First-principles data

compound	space group	system	functional	calculated Eg [eV]	measured
RhC6N6H3	P-31m	on the lattice of CoC6N6H3	HSE06 hybrid DFT	7.47	-
1T-palladium diselenide	No. 164	-	HSE06 hybrid DFT	0.00	PdSe2 (layered pentagonal, Pbca): band gap 0.5 eV (optical transmission and reflection)
ZrMoWO8	No. 8	uniaxial strain ∥ [010]: +1.5%, transverse dimensions constant	GW (G0W0 from HSE06)	5.01	-
Re3Se4Te2	No. 156	under 3 GPa pressure	HSE06+D3(BJ)	0.00	-